* SrTiIrIn [F-43m]: N12 (remark: without LO-TO splitting) highest zone-center phonon 201 cm-1
* CsNa2Au3Bi2 [R-3m]: PBEsol (remark: doubtful: it relaxed to a cell whose proportions differ from the given one's by over 8%; without LO-TO splitting) highest zone-center phonon 169 cm-1
* Ba3Be3AsP2H3 [R3]: PBEsol (remark: without LO-TO splitting) highest zone-center phonon 1478 cm-1
* MgZnO2 [P-3m1]: LDA computed band gap 1.97 eV [expt.: MgZnO2 (alloy, P63mc): band gap 4.5 eV (film)]
* Ca2ZnGa [Fm-3m]: PBEsol volume 23.5 Å³/atom
* ordered Cs0.25K0.25Rb0.5LiTe [I4mm], -1.5% biaxial strain in the (001) plane: PET-OMat-S (machine-learned potential) energy relative to the unstrained cell 1.533 meV/atom, mean in-plane stress, positive in tension -0.496 GPa
* PtPd2In [P4/mmm]: PBEsol elastic constant C13 170.7 GPa, elastic constant C33 233.4 GPa, elastic constant C44 88.70 GPa, Poisson's ratio (Hill average) 0.362, longitudinal speed of sound in a polycrystal 4.413 km/s, transverse speed of sound in a polycrystal 2.053 km/s
* Ta3Ir2In3 [P-62m]: PBEsol elastic constant C33 356.0 GPa, elastic constant C44 95.89 GPa, Poisson's ratio (Hill average) 0.311, longitudinal speed of sound in a polycrystal 4.490 km/s, transverse speed of sound in a polycrystal 2.349 km/s, elastic Debye temperature 298.8 K
* NaSbTe2 [R3m]: r2SCAN electron effective mass 0.16 m_e
* ordered Ba0.5Ca0.5IrN [P-4m2]: HSE06 (remark: doubtful: it includes the strain energy of another functional's geometry) formation energy -0.58 eV/atom
* TaIrRhAl [I-4m2]: r2SCAN+SOC volume 14.8 Å³/atom
* LiLaScCd [F-43m]: PET-OMat-S (machine-learned potential) volume 26.1 Å³/atom
* Mg2SnO4 [C2/m]: r2SCAN+D3(BJ) volume 12.5 Å³/atom
* Nb4CN [Cmmm], on the lattice of Hf4CN: PET-OMAD-S (machine-learned potential) (remark: without LO-TO splitting) highest zone-center phonon 588 cm-1
* CsLiSnF6 [P312]: r2SCAN formation energy -2.98 eV/atom
* Fe2Co [I4/mmm], at 8 GPa: r2SCAN density of states within about 0.2 eV of the Fermi level 0.371 states/eV per atom, mean Fermi velocity 5.792 10⁵ m/s, spin polarisation near the Fermi level -25.44 %, largest spin moment on one atom 2.893 μB